Calculations on AlNiCaSi2 (I-4m2, no. 119) with r2SCAN yield a theoretical density of 3.683 g cm⁻³, an average distance from each atom to its closest neighbor of 2.540 angstrom, an a-axis lattice constant of 3.979 angstrom, a lattice constant c of 10.36 angstrom and a mean Ni-site bond distance (CN = 4) of 2.429 angstrom.

Calculations on ordered Mg0.5Zn0.5S (R3m, no. 160) with PBEsol yield an enthalpy of formation of -1.1 eV atom⁻¹.

Calculations on AlInPAs (R3m, no. 160) (under biaxial strain of +1% in the (0001) plane) with r2SCAN yield a lowest zone-center optical phonon frequency (negative if imaginary) of 66.12 cm^-1, an average lattice thermal conductivity at 300 K of 35.25 W/mK, a basal-plane (⊥ c) lattice thermal conductivity at T = 300 K of 37.76 W/mK, a lattice thermal conductivity κ_L along c at 300 K of 30.24 W/mK and an isotopically pure lattice thermal conductivity κ_pure at 300 K, averaged over x, y and z of 35.34 W/mK.

With N12, we obtain for ZnV4GaC2 (P-6m2) an enthalpy of formation of -0.5 eV atom⁻¹.

With PBEsol, we obtain for Ba2Ga2Al2Se5S3 (P1) a K_0 of 32 GPa.

With HISS, we obtain for HfPd6In (P4/mmm) a density of states within about 0.2 eV of the Fermi energy of 0.133 states/eV per atom.

With DD-r2SCANH, we obtain for Ge6SiO8 (F-43m, no. 216) a photon energy at which the absorption coefficient reaches 10 μm⁻¹ of 5.058 eV, a reflectance (589 nm) of 11.23 %, a real part of the complex refractive index at 589 nm of 2.008, a k at 589 nm of 0.000, a real part of the complex refractive index at 193 nm of 2.579 and a k at 193 nm of 0.878.

Calculations on TaInO4 (Cmmm, no. 65) with PBEsol (remark: without LO-TO splitting) yield a maximum zone-center phonon frequency (no LO-TO splitting) of 794 cm^-1. Measurements on TaInO4 (P2/c) find a highest zone-centre phonon of 829 cm⁻¹ (powder, Raman scattering).

Calculations on Ga2O3 (R3m, no. 160) with PBEsol yield a shear sound speed (polycrystalline) of 3.563 km/s and a Debye temperature Θ_D from the average sound velocity of 547.1 K. In experiments on Ga2O3 (C2/m), the Debye temperature is 738 K.

With HSE06, we obtain for Ni3MnCo4B4 (Amm2, no. 38) a cell volume per atom of 9 Å³/atom.

Calculations on Rb2Cs2Br3I (Cmmm, no. 65) with r2SCAN yield an electron effective mass m* of 0.38 m₀.

Calculations on HfZrBa2O6 (Fm-3m, no. 225) with DD-RSH-CAM+SOC yield a calculated lowest direct band-gap energy E_dir of 6.121 eV.

With HISS, we obtain for SnPbSeTe (R-3m, no. 166) a calculated energy band gap of 0.4 eV.

With HISS, we obtain for Hg3MgSeTe3 (R3m, no. 160) (under biaxial strain of +1.6% in the (0001) plane) a calculated energy band gap of 0.5 eV.

Calculations on Al2CdSe3Te (P1, no. 1) with LDA (remark: doubtful) yield a harmonic mean of the directional hole effective masses of 1.153 m₀.

Calculations on RhRuTa2 (Fm-3m, no. 225) with PET-OMat-S (machine-learned potential) yield an enthalpy of formation of -0.2 eV atom⁻¹.

Calculations on In2Zn2MgSe6 (P1, no. 1) ((100) plane strained biaxially by +2%, remaining dimensions unchanged) with r2SCAN yield an energy relative to the unstrained structure of 5.855 meV/atom and a mean in-plane stress (negative in compression) of 1.696 GPa.

With r2SCAN, we obtain for Pt2Mn3 (P4/mmm, no. 123) (remark: not the ground state; doubtful) a lowest zone-center optical phonon frequency (negative if imaginary) of 51.64 cm^-1.

With PBEsol, we obtain for In3As2N (I-4m2, no. 119) an arithmetic mean of the Voigt and Reuss shear moduli of 27.28 GPa, a Young's modulus (Voigt–Reuss–Hill average) of 72.66 GPa, an elastic stiffness coefficient c11 of 117.7 GPa, an elastic stiffness coefficient c12 of 45.15 GPa, an elastic stiffness coefficient c13 of 59.20 GPa and an elastic stiffness coefficient c33 of 88.13 GPa.

With PBEsol, we obtain for Al3Cu3Ni2 (P-62m, no. 189) a density of states within about 0.2 eV of the Fermi energy of 0.301 states/eV per atom, an arithmetic mean of the Voigt and Reuss shear moduli of 73.35 GPa, a Young's modulus (Voigt–Reuss–Hill average) of 189.6 GPa, an elastic stiffness coefficient c11 of 248.7 GPa, an elastic stiffness coefficient c12 of 110.8 GPa and an elastic stiffness coefficient c13 of 106.2 GPa.

Calculations on ZnInPS (R3m) with DD-RSH-CAM yield a calculated energy band gap of 1.9 eV.

With TM, we obtain for CrRh2Sn (I4/mmm) a density of states within about 0.4 eV of the Fermi energy of 0.520 states/eV per atom and a largest atomic spin magnetic moment of 2.846 μB.

With r2SCAN, we obtain for Ga4B3Sb7 (R3m, no. 160) (remark: doubtful; metallic, and in good metals electrons carry most of the heat; the lattice part leaves out scattering by electrons, so may be too high) an average lattice thermal conductivity at 300 K of 24.98 W/mK, a basal-plane (⊥ c) lattice thermal conductivity at T = 300 K of 27.85 W/mK and an isotopically pure lattice thermal conductivity κ_pure at 300 K, averaged over x, y and z of 25.95 W/mK.

With r2SCAN, we obtain for CdNi4Yb (F-43m, no. 216) (under biaxial strain of -3% in the (111) plane) (remark: doubtful: two programs disagree under PBEsol) a density of states within about 0.2 eV of the Fermi energy of 2.557 states/eV per atom.

Calculations on Pd2Cl5F3 (Cm, no. 8) (under biaxial strain of -2.4% in the (001) plane) with r2SCAN yield a cell volume per atom of 19 Å³/atom.

With MACE-MPA-0+D3(BJ) (machine-learned potential), we obtain for Ac4Se3STe2 (Cm, no. 8) an arithmetic mean of the Voigt and Reuss shear moduli of 22.34 GPa, a Young's modulus (Voigt–Reuss–Hill average) of 59.08 GPa, an ω_max(Γ) of the simulation cell of 226.4 cm^-1, an E_mix (ref. Ac2S2Te and Ac2Se2Te, both P-3m1) of 5.900 meV/atom, a shear sound speed (polycrystalline) of 1.762 km/s and a Debye temperature Θ_D from the average sound velocity of 183.1 K.

With r2SCAN, we obtain for Sc2Co3Ga (R-3m) (at 5 GPa) a calculated energy band gap of 0.0 eV.

Calculations on ordered AlSb0.25As0.75 (P-43m, no. 215) with PET-OMat-S+D3(BJ) (machine-learned potential) yield an average lattice thermal conductivity at 300 K of 39.91 W/mK and an isotopically pure lattice thermal conductivity κ_pure at 300 K, averaged over x, y and z of 40.37 W/mK.

With r2SCAN, we obtain for In2NaCsBr4 (P2/m, no. 10) a mean Cs-site bond distance (CN = 6) of 3.476 angstrom.

Calculations on Cu2HfSc3 (P4/mmm, no. 123) with PBEsol+SOC yield a calculated energy band gap of 0.0 eV.

Calculations on Ba3OS2 (P-3m1, no. 164) (+0.8% uniaxial strain parallel to [1-100]) with LDA yield an energy relative to the unstrained structure of 0.229 meV/atom and a uniaxial stress (+ tensile, − compressive) of 0.397 GPa.

With PBEsol, we obtain for IrLaSiO (P4/nmm, no. 129) a density of states within about 0.2 eV of the Fermi energy of 0.189 states/eV per atom, an arithmetic mean of the Voigt and Reuss shear moduli of 76.32 GPa, a Young's modulus (Voigt–Reuss–Hill average) of 198.9 GPa, an elastic stiffness coefficient c11 of 242.1 GPa, an elastic stiffness coefficient c12 of 121.5 GPa and an elastic stiffness coefficient c13 of 112.8 GPa.